Computed values

Crystal, Symmetry, Case, Functional, Average volume per atom [Å³ per atom], measured
LaAl4, "I4/mmm, tetragonal", -, PET-OMAD-S (machine-learned potential), 20.5, -
BSi2As, I-42d, +0.5% biaxial strain in the (100) plane, SOGGA, 16.1, -
Hf3Te2, I4/mmm, -, HSE06+D3(BJ), 22.8, -
orthorhombic calcium titanate, -, -, PET-MAD-S 1.6 (machine-learned potential), 11.1, volume = 11.17 Å³/atom (diffraction)
MgYPd2, "P4/mmm, tetragonal", -, DFT (PBEsol), 18.3, -
YHOSe, P21/m, -3% biaxial strain in the (001) plane, WC, 15.8, -
RuCo2NiSi8, "P4/mmm, tetragonal", +3% (001) biaxial strain, PET-OMat-S (machine-learned potential), 13.9, -
In, R-3m, -, HSE12s, 33.0, In (I4/mmm): volume = 25.49 Å³/atom (diffraction)
FeIr3, "P4/mmm, tetragonal", -, HSE06 hybrid DFT, 13.8, -
titanium orthosilicate, "I-4m2, tetragonal", -, PBEsol+U, 10.3, -
Sc2SeS, "R-3m, rhombohedral", -, HSE06 hybrid DFT, 18.8, -
SbAlPAs, "R3m, rhombohedral", -, DFT (PBEsol), 25.8, -